First-principles data

Mo1 Se2 Te6 W3 (Pm), biaxial ε∥ = -0.5%, (001) plane | PBE+D3(BJ) | maximum first-shell Te–neighbour separation r_max 2.813 Å | ε⊥ (normal to the (001) plane) 0.652 %
Ga1 In1 O3 (R32), -0.75% uniaxial strain parallel to [0001] | DFT-PBEsol | atomic volume 11.2 Å^3/atom; vs expt.: unstrained Ga1 In1 O3 (P63/mmc): volume 11.42 Å³/atom (diffraction)
Hf1 Mo1 N2 (Pnnm), -0.5% uniaxial strain parallel to [010] | DFT-PBEsol | atomic volume 10.7 Å^3/atom
Ag1 Bi1 Cl4, sheet | DFT-PBEsol | ionization energy 6.22 eV
C1 N2 Ti3 (P-3m1) | MACE-MPA-0 (machine-learned potential) | polycrystalline shear modulus in the Voigt-Reuss-Hill approximation 191.2 GPa | E_Hill 465.2 GPa | C11 524.0 GPa | C12 145.1 GPa | C13 156.1 GPa | C33 498.5 GPa
TiNbSi2 (Immm), -3.6% uniaxial strain along [010] | optB88-vdW | D(E) averaged from about 0.2 eV below to about 0.2 eV above EF 0.555 states/eV per atom | average Fermi velocity 5.075 10⁵ m/s
Ge1 Si1 W1 (Pmc2_1) | DFT-PBEsol | D(E) averaged from about 0.4 eV below to about 0.4 eV above EF 0.121 states/eV per atom
Al1 As1 P1 Sb1 (P3m1) | DFT-PBE (remark: doubtful: it includes the strain energy of another functional's geometry) | E_form -0.11 eV atom⁻¹
Ge6 Si5 Sn1 (Pmm2) | GFN1-xTB (tight binding) | atomic volume 23.8 Å^3/atom
Al1 In1 N2 (Amm2) | PBE+D4 (remark: doubtful: it includes the strain energy of another functional's geometry) | E_form -0.25 eV atom⁻¹
GeSe, sheet, +1.6% uniaxial strain in its plane, at right angles to a shortest lattice vector, other dimensions held | DFT-PBE | E_strained − E_unstrained 1.550 meV per atom | 2D uniaxial stress σ (positive in tension) 0.515 N/m
Zn4TeSe3 (P-43m), at 2 GPa | r2SCAN+D3(BJ) | atomic volume 22.9 Å^3/atom